Computed values

formula & space group & method & calculated VBM–CBM gap [eV] & measured \\
\hline
AuRbH₃ & I4/mmm, No. 139 & HSE06 hybrid DFT & 3.1 & - \\
CsCeCo2Cl8 & R-3 & HSE06 hybrid DFT & 4.2 & - \\
Mn3TiS6 & R3 & HSE06 hybrid DFT & 0.0 & - \\
MoNi4Cu2 & Cmmm & r2SCAN meta-GGA & 0.0 & - \\
C₈H₆EuNO₈ & P-1, No. 2 & r²SCAN+rVV10 & 0.5 & - \\
W₂Sc₄Si₃C₃ & C2/c, No. 15 & HSE06 hybrid DFT & 0.0 & - \\
Al₂La & Imma, No. 74 & r2SCAN meta-GGA & 0.0 & Al2La (Fd-3m): band gap 0 eV (a metal, no gap) \\
MgNa₂Si & P6₃/mmc, No. 194 & HSE06 hybrid DFT & 0.4 & - \\
Bi₄SrSi₃O₁₃ & P6₃, No. 173 & HSE06 hybrid DFT & 4.9 & - \\
SnMg₂LaN & P4/mmm, No. 123 & HSE06 hybrid DFT & 0.0 & - \\
PaMnNSe₂ & P4/nmm, No. 129 & r2SCAN meta-GGA & 0.0 & - \\
YCe₂Cs₃S₆ & C2/m, No. 12 & HSE06 hybrid DFT & 2.8 & - \\
Pd8AuGa2 & C2/m & r2SCAN meta-GGA & 0.0 & - \\
3R-ZrCl2 & R3m & GW (G0W0 from r²SCAN) & 1.5 & - \\
BaMg₂B₂O₆ & P-1, No. 2 & HSE06 hybrid DFT & 5.6 & - \\
tetragonal MnKF₃ & I4/mcm, No. 140 & r²SCAN+U & 4.2 & - \\
Mo₄FeSr₅O₁₅ & P1, No. 1 & r²SCAN+U & 0.9 & - \\
Bi₂ZnK₂Rb₂ & R-3m, No. 166 & HSE06 hybrid DFT & 1.0 & - \\
CuY₃ & Immm, No. 71 & r2SCAN meta-GGA & 0.0 & - \\
C₁₀H₁₂N₄O₄ & P2₁, No. 4 & HSE06 hybrid DFT & 4.8 & - \\
WSrBa₂O₆ & Fm-3m, No. 225 & HSE06 hybrid DFT & 4.2 & - \\
NH4BeCl3 & P1 & HSE06 hybrid DFT & 6.7 & - \\
C₁₂H₁₄Cl₂O₄ & C2/c, No. 15 & r²SCAN+rVV10 & 1.6 & - \\
Ra3AlO5 & I4/mcm & HSE06 hybrid DFT & 0.0 & - \\
PuKSe₂ & R-3m, No. 166 & HSE06 hybrid DFT & 1.6 & - \\
ordered Sr₂.₅Ca₀.₅Bi₂ & C2/m, No. 12 & HSE06 hybrid DFT & 0.0 & - \\
RuNiBaAs₂ & I-4m2, No. 119 & HSE06 hybrid DFT & 0.0 & - \\
Cu₂TiHfGe₄ & P4mm, No. 99 & r2SCAN meta-GGA & 0.0 & - \\
Ni3Pt & P63/mmc & HSE06 hybrid DFT & 0.0 & - \\
LaSbS₃ & Pnma, No. 62 & HSE06 hybrid DFT & 1.6 & - \\
IrNi₃ & Imm2, No. 44 & r2SCAN meta-GGA & 0.0 & - \\
CrNi9Ge2 & P4/mmm & r2SCAN meta-GGA & 0.0 & - \\